According to rev-vdW-DF2, tetragonal TiMoTe (space group #129) has a computed band gap of 0.00 eV.
According to r2SCAN+rVV10, HgZnGa3As3Se2 (space group Pca21) has a volume of 23.6 Å³ per atom.
At the r2SCAN level, monoclinic ZnAlAsS (space group #9) shows an energy of formation of -0.78 eV per atom.
According to r2SCAN+rVV10, triclinic SbTeS (space group #2) has a density of 5.32 g/cm³, an energy above competing phases of 30 meV/atom and a cohesive energy of 2.98 eV/atom.
At the r2SCAN+U level, a neutral O vacancy in layered LiCrO2 (space group R-3m) (O-rich) shows a defect formation energy of 5.56 eV.
At the r2SCAN+rVV10 level, orthorhombic SrCu2GeSe4 (space group #23) shows an energy of formation of -0.76 eV per atom.
At the r2SCAN level, hexagonal Zr5CN4 (space group #194) shows a net moment of 0.00 μB per atom.
According to G0W0 with spin-orbit coupling, Hg4Zn3BeSe8 (space group C2) has a computed band gap of 1.22 eV.
At the r2SCAN+rVV10 level, Ga6Te5Se (space group P-1) shows an energy of formation of -0.45 eV per atom.
At the r2SCAN level, cubic IrPt6Ge (space group #225) shows a volume of 15.1 Å³ per atom.
According to r2SCAN+rVV10, rhombohedral ordered GeSe0.75S0.25 (space group #166) has a volume of 23.1 Å³ per atom.
At the r2SCAN+rVV10 level, triclinic K8Sr8PbSn7HCl38F (space group #1) shows an energy of formation of -2.14 eV per atom.
According to r2SCAN0, orthorhombic Sr2CrO3 (space group #71) has a net moment of 0.00 μB per atom.
At the r2SCAN+rVV10 level, orthorhombic ordered GaSe0.5S0.5 (space group #31) shows a bulk modulus of 33 GPa.
According to DD-r2SCANH with spin-orbit coupling, HgIn2S4 (space group Fd-3m) has a computed band gap of 1.73 eV. Experimentally, it has a band gap of 1.64 eV (300 K, optical transmission).
At the r2SCAN level, YCo4B (space group P6/mmm) shows an energy of formation of -0.21 eV per atom.
According to r2SCAN+rVV10, GeSbTe2I (space group P321) has a bulk modulus of 24 GPa.
At the r2SCAN level, MnFeAs (space group P-62m) shows an energy of formation of -0.21 eV per atom.
At the r2SCAN level, tetragonal HfPt8 (space group #139) shows an energy of formation of -0.56 eV per atom.
At the the study of a defect (r2SCAN+rVV10, against HSE06's band edges, with one trapped carrier's self-interaction removed) level, Sn incorporated on the Sb sublattice in monoclinic TlSbO2 (space group #15) shows a defect's formation energy in mid-gap, under the growth that favours it of 1.29 eV.
At the r2SCAN level, monoclinic BaHf6Ta2Sb4S24 (space group #12) shows a net moment of 0.00 μB per atom.
At the r2SCAN level, the monoclinic Cu2HgSnSe2S2(1 0 0) surface (space group #5) shows an ionization potential of 5.05 eV.
At the vdW-DF3-opt2 level, monoclinic WSeS (space group #7) shows an exfoliation energy of 22.4 meV/Å².
According to r2SCAN, a neutral Ba-site vacancy in tetragonal BaCoIrAs2 (space group #129) (Ba-rich regime) has a defect formation energy of 2.60 eV.
According to r2SCAN, tetragonal TiAu3 (space group #139) has a shear modulus of 45 GPa and a Young's modulus of 123 GPa.
At the revTPSS level, trigonal CuSbTe (space group #156) shows a net moment of 0.00 μB per atom.
According to r2SCAN, monoclinic Cs3VO3(O2) (space group #8) has an energy of formation of -1.99 eV per atom.
According to HSE06, monoclinic LiSr5GdMg5O12 (space group #11) has a computed band gap of 4.57 eV.
According to r2SCAN+rVV10, rhombohedral SnNb6S14 (space group #146) has a net moment of 0.00 μB per atom.
According to r2SCAN, the (10-11) surface of Rh12Pt2As7 (space group R-3) has a surface energy of 1.72 J/m².
At the r2SCAN level, tetragonal CeRu2P2 (space group #139) (remark: the magnetic order is undecided) shows a net moment of 0.13 μB per atom.
At the HSE06 with spin-orbit coupling where it matters, at 300 K level, orthorhombic Al3AsS3 (space group #25) shows a density-of-states mass of the holes in HSE06 of 1.74 mₑ.